DFT results

Calculations on BC8 Si (under 8 GPa pressure) with PET-OMAD-S (machine-learned potential) yield a mean atomic volume of 16.6 A^3/atom. As measured, Si (Ia-3) at ambient pressure has a volume of 18.26 Å³/atom (diffraction).
Calculations on tetragonal Ba2BiNa2Sb (P-4m2) with PET-MAD-S 1.6 (machine-learned potential) yield a lowest zone-center optical phonon frequency (negative if imaginary) of 26.05 1/cm.
With PBEsol, we obtain for cubic Ni4ReSc (F-43m) a bulk modulus B_0 of 214 GPa.
With LDA, we obtain for Ca6Mg2N (Fm-3m) a DOS near E_F (about ±0.2 eV) of 0.889 states/eV per atom, a Voigt–Reuss–Hill shear modulus of 14.34 GPa, a Young's modulus E in the Hill approximation of 37.27 GPa, an elastic stiffness c11 of 40.26 GPa, an elastic stiffness c12 of 26.44 GPa and an elastic stiffness c44 of 23.27 GPa.
Calculations on tetragonal BrCl5In2Mg2 (I4/mmm) with r²SCAN yield an electron band mass of 0.39 m_0.
With SevenNet-l3i5 (machine-learned potential), we obtain for monoclinic K4NiSe4Zn (C2/m) a bulk modulus B_0 of 26 GPa.
Calculations on trigonal CaInP (P3m1) with r²SCAN yield a mean atomic volume of 26.0 A^3/atom.
Calculations on monoclinic GeNbSi5Ti2 (C2) with r²SCAN yield a DOS near E_F (about ±0.2 eV) of 0.289 states/eV per atom.
With SCAN0, we obtain for tetragonal AgInS2 a mean atomic volume of 24.2 A^3/atom. When it is measured, the volume is 24.16 Å³/atom (diffraction).
Calculations on rhombohedral As5GaIn6P2 (R3m) with r²SCAN (remark: doubtful: the gap is so narrow that the bands may be inverted) yield an electron band mass of 0.03 m_0.
With SevenNet-l3i5 (machine-learned potential), we obtain for monoclinic Br6HgPdTl2 (C2/m) a Voigt–Reuss–Hill shear modulus of 2.30 GPa, a Young's modulus E in the Hill approximation of 6.16 GPa, a Poisson's ratio (Hill) of 0.337, an aggregate compressional wave velocity V_P of 1.326 km/s, a polycrystalline transverse sound velocity of 0.658 km/s and a Debye temperature from elastic constants of 65.79 K.
With r2SCANh, we obtain for triclinic CdCu2GeS3Se (P1) a formation energy referenced to the I-4 phases of Cu2CdGeSe4 and Cu2CdGeS4 of 3.772 meV/atom.
Calculations on LaAgZnGa2 (I-4m2) with PBEsol yield a mean atomic volume of 19.7 A^3/atom.
With r2SCAN+rVV10, we obtain for rhombohedral Bi2SSb2Te5 (R3m) a ΔH_f of -0.22 eV per atom.
Calculations on rhombohedral CsSTeY (R3m) with PBEsol (remark: without LO-TO splitting) yield a maximum zone-center phonon frequency (no LO-TO splitting) of 231 1/cm.
With r²SCAN, we obtain for Y2In2S (R-3m) (-1% biaxial strain in the (0001) plane) (remark: without LO-TO splitting) a maximum zone-center phonon frequency (no LO-TO splitting) of 317 1/cm.